First-principles data

Nb3TaN4 (No. 5) / DFT-PBEsol / computed smallest direct gap 0.654 eV
PtS (P42/mmc) / PBE0@PBE / computed smallest direct gap 2.415 eV [measured: optical gap = 0.8 eV (300 K, direct)]
germanium monosulfide (No. 186) / HSE06@PBE / computed smallest direct gap 1.943 eV [measured: GeS (Pnma): smallest direct gap = 1.6 eV (single crystal, room-temperature absorption)]
MoWSSe3 (No. 156), uniaxial strain ε = +1.6% along [11-20] / PBE0@PBE / computed smallest direct gap 2.377 eV